DFT results

lithium cadmium tin sulfide (Li2CdSnS4) (I-42m, no. 121), +1.5% biaxial strain parallel to (001) / DFT-PBEsol / calculated Eg^dir 1.784 eV; vs experimental value: unstrained Li2CdSnS4 (Pmn21): band gap = 3.26 eV (powder, diffuse reflectance)
K2Na2Cu4TeSe3 (Cm, no. 8) / PET-OMAD-S+D3(BJ) (machine-learned potential) / Voigt–Reuss–Hill shear modulus 28.38 GPa / E_Hill 70.39 GPa / maximum phonon frequency at Γ (simulation cell) 255.3 1/cm / mixing energy relative to KNaCu2Te2 and KNaCu2Se2 in the P-3m1 structure 11.30 meV atom⁻¹ / Poisson's ratio (Voigt–Reuss–Hill average) 0.240 / longitudinal sound speed in the polycrystalline material 4.102 km/s